Computed values

MgGeP2 (#122), substitutional iridium on the magnesium site, 1 in every 10 substituted by r2SCAN => a-axis lattice constant 5.747 Å, unit-cell edge length c 10.53 Å, average distance from the impurity site to the 4 nearest atoms 2.294 Å, ΔV_atom/V_atom -1.419 %
HfTaAg (P4/nmm) by r2SCAN => a-axis lattice constant 3.410 Å, unit-cell edge length c 9.711 Å
Al3BP2As2 (#25), substitutional selenium on the phosphorus site (next to 4 Al), 1 in every 18 substituted by r2SCAN => a-axis lattice constant 3.767 Å, lattice parameter b 3.771 Å, unit-cell edge length c 10.92 Å, average distance from the impurity site to the 4 nearest atoms 2.493 Å, ΔV_atom/V_atom 0.321 %
MgRuAs (Pnma) by r2SCAN => a-axis lattice constant 6.637 Å, lattice parameter b 4.058 Å, unit-cell edge length c 7.176 Å
La2Ag3Cu2 (#12) by r2SCAN => a-axis lattice constant 10.21 Å, lattice parameter b 4.254 Å, unit-cell edge length c 6.978 Å
MgMoN2 (#194), substitutional calcium on the magnesium site, 1 in every 8 substituted by r2SCAN => a-axis lattice constant 2.926 Å, unit-cell edge length c 10.65 Å, average distance from the impurity site to the 6 nearest atoms 2.262 Å, ΔV_atom/V_atom 2.284 %
Ti6CSb (#148), substitutional lead on the antimony site, 1 in every 4 substituted by r2SCAN => a-axis lattice constant 8.019 Å, unit-cell edge length c 7.035 Å, average distance from the impurity site to the 12 nearest atoms 2.971 Å, ΔV_atom/V_atom 0.568 %
Sr2In3 (C2/m) by PBEsol => a-axis lattice constant 10.99 Å, lattice parameter b 11.03 Å, unit-cell edge length c 5.172 Å
As2Se5 (Fdd2) by PBEsol => a-axis lattice constant 11.75 Å, lattice parameter b 29.69 Å
PtGeS2Se (#12), substitutional phosphorus on the sulfur site (2-fold site), 5% P substitution by r2SCAN+rVV10 => a-axis lattice constant 14.43 Å, lattice parameter b 3.531 Å, unit-cell edge length c 9.422 Å, average distance from the impurity site to the 2 nearest atoms 2.320 Å, ΔV_atom/V_atom -0.014 %
SnPtS3Te (#156), substitutional phosphorus on the sulfur site (site 2 of 3), 1 in every 12 substituted by r2SCAN+rVV10 => a-axis lattice constant 3.700 Å, unit-cell edge length c 11.34 Å, average distance from the impurity site to the 3 nearest atoms 2.406 Å, ΔV_atom/V_atom -2.513 %
Y4PtAu3 (#25) by r2SCAN => a-axis lattice constant 3.755 Å, lattice parameter b 4.616 Å, unit-cell edge length c 10.79 Å
Sn4GeSi3 (#160) by PBEsol => a-axis lattice constant 4.210 Å, unit-cell edge length c 42.40 Å
Ge7S2Se3Te2 (#8), substitutional bismuth on the tellurium site (site 2 of 2), 1 in every 6 substituted by r2SCAN => a-axis lattice constant 7.914 Å, lattice parameter b 3.916 Å, unit-cell edge length c 22.57 Å, average distance from the impurity site to the 6 nearest atoms 3.001 Å, ΔV_atom/V_atom 1.397 %
YWN3 (#161), substitutional selenium on the nitrogen site, 1 in every 24 substituted by r2SCAN => a-axis lattice constant 5.587 Å, unit-cell edge length c 14.04 Å, average nearest-neighbor distance at the doped site 2.496 Å, ΔV_atom/V_atom 5.754 %
V5Se4 (#87), substitutional lutetium on the vanadium site (12-fold site), 1 in every 15 substituted by r2SCAN => a-axis lattice constant 9.414 Å, unit-cell edge length c 3.328 Å, average distance from the impurity site to the 12 nearest atoms 2.780 Å, ΔV_atom/V_atom 2.830 %
Ga3AlPAs3 (#25) by r2SCAN => a-axis lattice constant 3.975 Å, lattice parameter b 7.949 Å, unit-cell edge length c 5.608 Å
HfTi2SnS8 (#12), substitutional arsenic on the sulfur site (next to 1 Hf and 2 Ti), 1 in every 32 substituted by r2SCAN => a-axis lattice constant 12.47 Å, lattice parameter b 6.990 Å, unit-cell edge length c 7.366 Å, average distance from the impurity site to the 3 nearest atoms 2.620 Å, ΔV_atom/V_atom 0.047 %
Ge5Si3C6 (#8) by r2SCAN => a-axis lattice constant 5.568 Å, lattice parameter b 3.215 Å, unit-cell edge length c 19.91 Å
Ir3S8 (#148), substitutional phosphorus on the sulfur site (4-fold site), 1 in every 24 substituted by r2SCAN => a-axis lattice constant 8.016 Å, unit-cell edge length c 9.844 Å, average distance from the impurity site to the 4 nearest atoms 2.309 Å, ΔV_atom/V_atom -0.513 %
Mg2Cd4Se5Te (#156), substitutional zinc on the magnesium site (next to 3 Se and 1 Te), 1 in every 8 substituted by r2SCAN => a-axis lattice constant 4.341 Å, unit-cell edge length c 21.25 Å, average distance from the impurity site to the 4 nearest atoms 2.569 Å, ΔV_atom/V_atom -0.562 %
Au2GaSn2 (Cmc21), Al substituting for Ga, 1 in 6 by r2SCAN => a-axis lattice constant 4.293 Å, lattice parameter b 13.06 Å, unit-cell edge length c 8.572 Å, average distance from the impurity site to the 5 nearest atoms 2.642 Å, ΔV_atom/V_atom -0.117 %
Sr5Au2Ag (#69), substitutional indium on the gold site, 1 in every 8 substituted by r2SCAN => a-axis lattice constant 11.91 Å, lattice parameter b 11.90 Å, unit-cell edge length c 15.78 Å, average distance from the impurity site to the 9 nearest atoms 3.347 Å, ΔV_atom/V_atom 1.590 %
Hf3Zr2Se10, 2D form by r2SCAN => a-axis lattice constant 3.798 Å, lattice parameter b 16.50 Å, thickness t measured between outermost atomic centres 3.131 Å
Y2Rh3Au (R-3m), In substituting for Au, 1 in 4 by r2SCAN => a-axis lattice constant 5.450 Å, unit-cell edge length c 12.91 Å, average distance from the impurity site to the 6 nearest atoms 2.658 Å, ΔV_atom/V_atom 1.099 %
WB, slab model of the (100) surface, ~10 Å thick by PBEsol => a-axis lattice constant 3.087 Å, lattice parameter b 8.440 Å, average nearest-neighbour interatomic distance 2.062 Å, thickness t measured between outermost atomic centres 7.866 Å
BaSrRhGe (#160) by r2SCAN => a-axis lattice constant 4.339 Å, unit-cell edge length c 25.92 Å
Zr3Fe (#63) by r2SCAN => a-axis lattice constant 3.256 Å, lattice parameter b 10.92 Å, unit-cell edge length c 8.969 Å, theoretical density 6.863 g/cc, average nearest-neighbour interatomic distance 2.575 Å, average distance from Zr to its 2 nearest neighbors 2.579 Å [measured: a = 3.322, b = 10.973, c = 8.822 Å (polycrystal, powder XRD, on the paper's own axes)]
Sc2Ge2Te5 (#8) by r2SCAN => a-axis lattice constant 13.34 Å, lattice parameter b 5.923 Å, unit-cell edge length c 9.430 Å, theoretical density 5.486 g/cc, average nearest-neighbour interatomic distance 2.816 Å, lattice parameter β (conventional cell) 134.8 deg
hexagonal WSi2 (P6222), Sb substituting for Si, 1 in 18 by r2SCAN => a-axis lattice constant 4.624 Å, unit-cell edge length c 6.684 Å, average distance from the impurity site to the 10 nearest atoms 2.720 Å, ΔV_atom/V_atom 3.029 %
ScZn2Ga2 (I4/mmm), Al substituting for Ga, 1 in 10 by r2SCAN => a-axis lattice constant 3.942 Å, unit-cell edge length c 10.86 Å, average distance from the impurity site to the 5 nearest atoms 2.479 Å, ΔV_atom/V_atom 0.313 %
Ag3Cu4 (#107) by r2SCAN => a-axis lattice constant 2.817 Å, unit-cell edge length c 24.71 Å